Computed values

Ge$_{2}$PbSi in #156, at 4.5 gigapascals by DFT (PBE) => relative volume change -7.349 %
HfO$_{2}$PbS in #123 by DFT (PBE) => formation enthalpy -2.0 eV per atom
ordered ZnSe$_{0.4}$Te$_{0.6}$ in #160, under biaxial strain of -2.4% in the (0001) plane by MACE-MPA-0 (machine-learned potential) => E$_{strain}$ 10.09 meV per atom, average in-plane stress (tensile positive) -2.525 GPa
Co$_{9}$LaZn$_{2}$ in #166 by DFT (PBE) => theoretical band gap on the k-point mesh, which may exceed the true gap (0 if below 0.1 eV) 0.00 eV
GeS$_{4}$Sb$_{2}$, free-standing 2D crystal by DFT-LDA (remark: doubtful) => E$_{vac}$ − E$_{CBM}$ 6.2 eV
BrHg$_{2}$P, free-standing 2D crystal by DFT (PBEsol) => theoretical band gap E$_{g}$ 0.0 eV
GeHfN$_{8}$Si$_{4}$ in #160, under biaxial strain of -1% in the (10-10) plane by PBE0@PBE => theoretical band gap E$_{g}$ 3.6 eV
pyrochlore Hf$_{2}$O$_{7}$Y$_{2}$, at 8 gigapascals by DFT (PBEsol) => minimum optical phonon frequency ω$_{min}$ at the Γ point (imaginary modes negative) 80.15 cm⁻¹
AlP in P63/mmc by GFN1-xTB (tight binding) => energy relative to zinc blende 219.4 meV per atom
MoSiZr in #189, keeping the ZrRuSi lattice by DFT (PBE) => density of states within about 0.2 eV of the Fermi energy 1.000 states/eV per atom
AlGa$_{2}$P$_{2}$Sb in #44, keeping the Ga$_{2}$AlAs$_{2}$Sb lattice by DFT (PBEsol) => avg. NN distance r$_{NN}$ 2.490 Å, mean distance d$_{avg}$ of the 4 nearest atoms from the P site 2.461 Å
Al$_{2}$BrClSe$_{2}$ in #25, under biaxial strain of -1.2% in the (001) plane by PBE+D3(BJ) => minimum optical phonon frequency ω$_{min}$ at the Γ point (imaginary modes negative) 59.76 cm⁻¹, orientationally averaged electronic relative permittivity ε$_{r}$,∞ 5.610, n$_{avg}$ (long-wavelength limit, mean over directions) 2.369
Li$_{2}$NaSb in #225 by DFT (r2SCAN) => minimum optical phonon frequency ω$_{min}$ at the Γ point (imaginary modes negative) 138.5 cm⁻¹
AgCl$_{2}$Cu in #156 by GFN1-xTB (tight binding) => VRH shear modulus G 7.57 GPa, E$_{Hill}$ 21.56 GPa, single-crystal elastic constant C11 53.50 GPa, single-crystal elastic constant C12 40.43 GPa, single-crystal elastic constant C13 43.34 GPa
CoO$_{6}$Zn$_{5}$ in #156, under biaxial strain of +2% in the (0001) plane by DFT (PBEsol) => atomic volume 12 Å3/atom
β-CdH$_{2}$O$_{2}$, (0001) biaxial strain, ε$_{∥}$ = +1%, ε$_{⊥}$ = 0 by r2SCAN+D3(BJ) => avg. NN distance r$_{NN}$ 1.239 Å, minimum distance from H to its nearest neighbors 0.968 Å, longest H–neighbour distance in the first coordination sphere 0.968 Å
HfTiO4 in Pmn21, at 10 GPa by DFT (PBE) => a-axis lattice constant 3.088 Å, b-axis length 9.333 Å, lattice parameter c 4.654 Å, crystallographic density D$_{x}$ 7.188 g cm⁻³, avg. NN distance r$_{NN}$ 1.976 Å, minimum distance from Hf to its nearest neighbors 2.047 Å; vs lab value: HfTiO4 (Pbcn) at ambient pressure: density = 7.21 g/cm³
NbTi3O8 in C222, +4.5% shear strain between [100] and [010] by DFT (PBE) => theoretical band gap E$_{g}$ 0.0 eV
HfNbSi2 in R-3m by PET-OMat-S (machine-learned potential) => compression modulus 130 GPa
ordered Zr$_{0.25}$Ti$_{0.75}$O$_{2}$ in #21, uniaxial strain ε = +1.5% along [010] by r2SCAN+rVV10 => atomic volume 12 Å3/atom
ordered Sn$_{0.5}$Ge$_{0.5}$O$_{2}$ in #166 by DFT (PBEsol) (remark: doubtful) => m$_{h}$* (harmonic average over directions) 3.804 m₀
O$_{6}$Sb$_{2}$W in #41, under biaxial strain of +1% in the (010) plane by PET-OMat-S (machine-learned potential) (remark: doubtful: it relaxed to a cell whose proportions differ from the given one's by over 8%) => atomic volume 15 Å3/atom; vs lab value: unstrained O6Sb2W (P-1): volume = 14.04 Å³/atom (295 K, diffraction)
tetragonal perovskite BaO$_{3}$Ti, keeping the PbTiO$_{3}$ lattice by mBJ (remark: doubtful) => m$_{h}$* (harmonic average over directions) 1.436 m₀
Fe$_{3}$Ni$_{2}$ in #123 by revTPSS => density of states within about 0.2 eV of the Fermi energy 0.649 states/eV per atom, near-E$_{F}$ spin polarization -48.49 %, max. atomic spin moment m$_{s}$ 2.684 μ_B; vs lab value: Fe0.6Ni0.4 (alloy, Fm-3m): ordered moment = 2.44 μB (polycrystal, for Fe, 298 K, disordered, neutron scattering)